First-principles data

1. Rh2Ni (P-3m1): GGA-PBEsol calculated band gap 0.00 eV
2. Ag3 Hg1 Ti4 Zr4 (No. 107): rVV10 formation energy -0.07 eV per atom
3. Ni2CuIn5 (Imm2), at 4 GPa: HSE06 volume 18.6 Å³ per atom
4. Cs2NaCoC6N6 (Fm-3m), +3.6% biaxial strain in the (001) plane, other dimensions held: MACE-MPA-0 (machine-learned potential) energy relative to the unstrained cell 8.153 meV/atom, mean in-plane stress, positive in tension 1.602 GPa
5. tetrataenite (NiFe), [110] axis strained uniaxially by +2.25%: r²SCAN lowest optical phonon at the zone centre (negative if imaginary) 203.9 cm⁻¹
6. Hf1 In1 S2 (No. 166): SCAN (remark: doubtful: it includes the strain energy of another functional's geometry) formation energy -1.30 eV per atom
7. ordered W0.25Mo0.75Se2 (No. 187): M06-SX calculated band gap 1.59 eV
8. SnSe, sheet, +1.5% biaxial strain in its plane: SevenNet-0 (machine-learned potential) lowest optical phonon at the zone centre (negative if imaginary) 40.76 cm⁻¹
9. Al2 S4 Te1 (No. 12), [010], [100] shear strain component = +1.5%: LDA hole mass (harmonic mean over directions) 0.994 m_e
10. CaPb2S3 (I4/mmm): MS2 calculated band gap 1.10 eV
11. Mn5HgS4Se2 (P3m1), on the lattice of Cd5HgS4Se2: HSE06 calculated band gap 1.10 eV
12. P2 Ru2 Ta1 (No. 164), lattice parameters set to TaNi2P2 values: PBEsol+DMFT largest lasting moment of a d shell in the paramagnet 0.045 μB, largest instantaneous moment of a d shell 1.416 μB, mass enhancement of the quasiparticles 1.071
13. C10H10O4Se2 (P-1): r²SCAN+rVV10 (remark: doubtful) electron effective mass 1.71 electron masses
14. C52H46S4 (No. 2): HSE06+D3 density 1.227 g/cm³, mean distance to the nearest neighbour 1.151 Å, lattice constant a 8.957 Å, lattice constant b 9.853 Å, lattice constant c 12.42 Å, mean distance from the S site to its first shell of neighbours 1.647 Å
15. NiPbCl6 (R-3): GGA-PBEsol (remark: doubtful: the gap is so narrow that the bands may be inverted) hole mass (harmonic mean over directions) 1.187 m_e
16. Hf1 Li1 Na1 O6 Te1 (No. 146): HSE06 volume 12.6 Å³ per atom
17. cubic zirconium(IV) oxide (No. 225): PET-OMat-S (machine-learned potential) bulk modulus 236 GPa; vs lab value: ZrO2 (cubic, Fm-3m): bulk modulus 239 GPa (film, nanostructure, nanocrystalline, 5-10 nm grains, stabilizer-free, derived from indentation, nanoindentation)
18. Al2 Cu1 P1 S2 (No. 119): r²SCAN calculated smallest direct gap 1.498 eV
19. Fe5 Si7 (No. 107): r²SCAN density of states within about 0.4 eV of the Fermi level 0.525 states/eV per atom, spin polarisation near the Fermi level -57.07 %, largest spin moment on one atom 1.417 μB
20. Ni7 Pb1 (No. 225): GAM density of states within about 0.2 eV of the Fermi level 1.455 states/eV per atom, spin polarisation near the Fermi level -71.74 %, largest spin moment on one atom 0.739 μB
21. zircon-type ScVO4 (I41/amd), +1% biaxial strain in the (001) plane: r²SCAN energy relative to the unstrained cell 1.800 meV/atom, mean in-plane stress, positive in tension 2.718 GPa
22. GeS2 (P41212): PBEsol+D3(BJ) electron effective mass 0.68 electron masses
23. Rh1 S1 Sb1 (No. 31): r²SCAN density 7.381 g/cm³, mean distance to the nearest neighbour 2.458 Å, lattice constant a 3.816 Å, lattice constant b 4.981 Å, lattice constant c 6.077 Å, mean distance from the Sb site to its 4 nearest neighbours 2.553 Å; vs lab value: Rh1 S1 Sb1 (pyrite type, P213): density 7.79 g/cm³ (298 K, ordered, X-ray density)
24. Al3 Co2 Ni3 (No. 6): r²SCAN+rVV10 magnetic moment 0.37 μB per atom
25. ordered HfCuSn0.5Si0.5As (No. 115): HSE06 volume 17.0 Å³ per atom
26. MgHgZn4Te6 (P3m1): GGA-PBEsol hole mass (harmonic mean over directions) 0.224 m_e
27. Mo1 Nb3 Ru2 (No. 123), +1% biaxial strain parallel to (001): r²SCAN lattice constant a 3.220 Å, lattice constant c 9.430 Å, density 9.797 g/cm³, mean distance to the nearest neighbour 2.742 Å, shortest distance from Mo to its first shell of neighbours 2.750 Å, longest distance from Mo to its first shell of neighbours 2.750 Å
28. Ge6 Si1 Sn5 (No. 156): GFN1-xTB (tight binding) volume 27.4 Å³ per atom
29. CaMgW4O10 (Amm2): r²SCAN+rVV10 density of states within about 0.4 eV of the Fermi level 0.438 states/eV per atom
30. ordered Zn0.75Hg0.25S0.75Se0.25 (No. 38): HSE06 formation energy -0.73 eV per atom
31. Co1 Cu3 Ni4 (No. 35): GGA-PBEsol magnetic moment 0.41 μB per atom
32. C40 chromium disilicide (No. 180), +0.75% biaxial strain parallel to (0001): r²SCAN volume 11.7 Å³ per atom; vs lab value: unstrained CrSi2 (P6422): volume 12.02 Å³/atom (diffraction)